DFT results

monoclinic Y$_2$Sc$_3$Ru$_2$ [C2/m, No. 12] | r2SCAN meta-GGA | volume per atom 22.7 Å³/atom
monoclinic KNa$_2$LiFe$_2$Ti$_2$Si$_8$O$_{24}$ [Cc, No. 9] | r²SCAN+U | volume per atom 11.6 Å³/atom; vs experiment: volume 11.47 Å³/atom (110 K, diffraction)
orthorhombic NdZn$_3$ [Pnma, No. 62] | r2SCAN meta-GGA | volume per atom 19.3 Å³/atom
triclinic Mn$_2$WSe$_4$ [P1, No. 1] | r2SCAN meta-GGA | volume per atom 21.9 Å³/atom
monoclinic C$_5$H$_{13}$ClN$_2$O$_2$S [P2$_1$/m, No. 11] | r²SCAN+rVV10 | volume per atom 8.7 Å³/atom; vs experiment: volume 8.97 Å³/atom (100 K, diffraction)
RbLuCuS3 [Cmcm] | r2SCAN meta-GGA | volume per atom 24.2 Å³/atom
hexagonal Ta$_3$V$_2$Ga$_3$ [P6$_3$/mcm, No. 193] | r2SCAN meta-GGA | volume per atom 15.5 Å³/atom
orthorhombic La$_2$Ru [Pnma, No. 62] | r2SCAN meta-GGA | volume per atom 27.9 Å³/atom
antifluorite K2O [Fm-3m] | r2SCAN meta-GGA | volume per atom 21.5 Å³/atom; vs experiment: volume 22.22 Å³/atom (diffraction)
AlB2-type CrB$_2$ | r2SCAN meta-GGA | volume per atom 7.8 Å³/atom; vs experiment: volume 7.82 Å³/atom (diffraction)
orthorhombic Ba$_4$MgAg$_3$ [Pmm2, No. 25] | r2SCAN meta-GGA | volume per atom 38.5 Å³/atom
hexagonal CaSb [P6$_3$/mmc, No. 194] | r²SCAN+rVV10 | volume per atom 32.0 Å³/atom
tetragonal Ba$_2$Pd$_4$BiSb$_3$ [P-4m2, No. 115] | r²SCAN+rVV10 | volume per atom 24.6 Å³/atom
trigonal NaAgRuCl$_6$ [P-31c, No. 163] | r2SCAN meta-GGA | volume per atom 23.4 Å³/atom
orthorhombic Ca$_5$ScAg$_6$ [Cmmm, No. 65] | r2SCAN meta-GGA | volume per atom 24.0 Å³/atom
YbCoB5O10 [P21/c] | r²SCAN+U | volume per atom 8.8 Å³/atom; vs experiment: volume 8.96 Å³/atom (diffraction)
orthorhombic LaNi$_2$PtB [Imma, No. 74] | r2SCAN meta-GGA | volume per atom 15.7 Å³/atom
tetragonal TiRhPt$_6$ [P4/mmm, No. 123] | r2SCAN meta-GGA | volume per atom 15.0 Å³/atom
Tl3MnIn3Br8 [R-3m] | r²SCAN+U+rVV10 | volume per atom 36.7 Å³/atom
orthorhombic VOCl$_3$ [Pnma, No. 62] | r²SCAN+rVV10 | volume per atom 24.7 Å³/atom
Ga2UBr8 [C2/m] | r²SCAN+rVV10 | volume per atom 33.8 Å³/atom
MgMn4O8 [Pm] | r²SCAN+U | volume per atom 10.5 Å³/atom
Mn3Co20B6 [Fm-3m] | r2SCAN meta-GGA | volume per atom 9.8 Å³/atom
hexagonal La$_2$Pd$_7$In$_{12}$ [P-6, No. 174] | r2SCAN meta-GGA | volume per atom 21.3 Å³/atom
rhombohedral RbInBiH [R3m, No. 160] | r²SCAN+rVV10 | volume per atom 31.5 Å³/atom
monoclinic BiScIn$_2$S$_6$ [P2$_1$/m, No. 11] | r²SCAN+rVV10 | volume per atom 24.7 Å³/atom
Tl2PbHg2Se4 [C2/m] | r²SCAN+rVV10 | volume per atom 28.7 Å³/atom
tetragonal La$_4$PtAg$_3$ [P4/mmm, No. 123] | r2SCAN meta-GGA | volume per atom 26.9 Å³/atom
rhombohedral Cs$_4$LaAc$_3$S$_8$ [R-3m, No. 166] | r²SCAN+rVV10 | volume per atom 34.0 Å³/atom
AgCoO3 [P-1] | r²SCAN+U | volume per atom 10.6 Å³/atom
BaIrZnIn2 [P4/mmm] | r2SCAN meta-GGA | volume per atom 26.4 Å³/atom
tetragonal Pd$_8$Sb [I4/mmm, No. 139] | r2SCAN meta-GGA | volume per atom 15.4 Å³/atom